DFT results

compound, space group, case, measured, method, calculated minimum direct band gap [eV]
BiSbSe₂Te, R3m, -, "BiSbSe2Te (tetradymite solid solution, R-3m): band gap = 0.3 eV (77 K, scanning tunneling spectroscopy)", PBE0@PBE, 1.175
Ge₇Si₉, Pm, (010)-plane biaxial strain: +2.4%, -, PBE0@PBE, 1.546
HfZrO₄, Pc, "-2.4% (001) biaxial strain, out-of-plane dimension fixed", -, HSE06@PBE, 6.253
Bi₂Te₂S, R3̄m, (0001)-plane biaxial strain: -0.8%, "unstrained Bi2Te2S (R-3m): band gap = 0.22 eV (polycrystal, from the Seebeck coefficient against temperature)", HSE06, 0.516
SnGeSTe, R3m, -, -, GGA-PBE, 0.205
BiSbS3, Cm, -, -, HSE06@PBE, 1.032
InGaSe₂, P6̄m2, -, -, HSE06@PBE, 1.069
half-Heusler YNiBi, F-43m, -, -, HSE06, 1.479
alpha-BeBr₂, -, -1.2% axial strain in the [001] direction, -, PBE+D3, 5.546
BAlP2, P-4m2, +3% shear strain between [110] and [001], -, r2SCAN+rVV10, 0.918
CdZnSe2, R3m, -, "CdZnSe2 (alloy, F-43m): band gap = 2.1 eV (experimental value quoted from Adachi's 2009 compilation)", HSE06+D3(BJ), 1.603
InScAl2N4, P3m1, -, -, WC, 1.564
YAlN2, P3m1, -, -, GW (G0W0@PBEsol), 3.431
K₂SnCl₆, P2₁/c, -, -, GGA-PBEsol, 2.866
InGa₄AlP₆, Cm, -, -, GGA-PBE, 1.361
AgS, Pnma, -, -, HSE06@PBE, 1.689
Sr₂Ca₂As₂O, Cmm2, (100)-plane biaxial strain: -2%, -, rev-vdW-DF2, 1.225
Y₃LuO₆, R3, (0001)-plane biaxial strain: +3.6%, -, LAK, 4.408
rutile ZnF₂, P4₂/mnm, -, band gap = 7.0 eV, HSE06, 6.181
Ga₂PAs, Pm, (010)-plane biaxial strain: +1.2%, "GaP0.5As0.5 (alloy, F-43m): smallest direct gap = 2.04 eV (polycrystal, 1e+17 carriers per cm³, 300 K, electroreflectance)", HSE06@PBE, 1.845
CuPt-ordered GaAlAs₂, -, "uniaxial [0001] strain of +3.6%, laterally clamped", -, GW (G0W0@PBE), 1.403
Mo2SSe3, Pmn21, -1.6% biaxial strain in the (001) plane, -, HSE06, 1.657
Ga₈Se₅S₃, P3m1, -, -, PBEsol+D3(BJ), 0.674
Pb₂SO₅, C2/m, (001)-plane biaxial strain: -1%, -, revPBE, 3.357